Calculated properties

inverse trirutile WV2O6 | r2SCAN+U+rVV10 | volume 10.6 Å³ per atom [experimental value: volume = 10.54 Å³/atom (diffraction)]
romarchite (tin monoxide) | r2SCAN+U | volume 17.9 Å³ per atom [experimental value: volume = 18.13 Å³/atom (296 K, diffraction)]
VNa3OS3 in R3m | HSE06+D3 | volume 18.5 Å³ per atom [experimental value: VNa3OS3 (Cmc21): volume = 21.18 Å³/atom (diffraction)]
PtSe in P4_2/mmc | r2SCAN | volume 21.6 Å³ per atom
cuprous aluminate in I-42d | r2SCAN | volume 10.9 Å³ per atom [experimental value: CuAlO2 (R-3m): volume = 10.04 Å³/atom (diffraction)]
SrPtO3 in Cmcm | r2SCAN | volume 12.5 Å³ per atom
ScFe in Pm-3m | r2SCAN | volume 17.0 Å³ per atom
Ag2ZnSiO4 in C2221 | r2SCAN | volume 13.2 Å³ per atom [experimental value: Ag2ZnSiO4 (Pc): volume = 12.98 Å³/atom (diffraction)]
ZrTeS in P2_1/m | r2SCAN+rVV10 | volume 28.2 Å³ per atom
SnAlGaNaAs3 in R3m | r2SCAN | volume 25.0 Å³ per atom
Al2Ga4Sb5As in P3m1 | r2SCAN+rVV10 | volume 27.6 Å³ per atom
Ti2Sc in P6/mmm | r2SCAN | volume 19.4 Å³ per atom
W2VTa2C2 in I4/mmm | PBEsol | volume 12.8 Å³ per atom
TiCoBiSrO6 in P4mm | r2SCAN | volume 13.0 Å³ per atom
ilmenite-type manganese metastannate in R-3 | r2SCAN+U | volume 12.1 Å³ per atom [experimental value: volume = 12.02 Å³/atom (diffraction)]
Re6Ba4O19 in I23 | r2SCAN | volume 14.3 Å³ per atom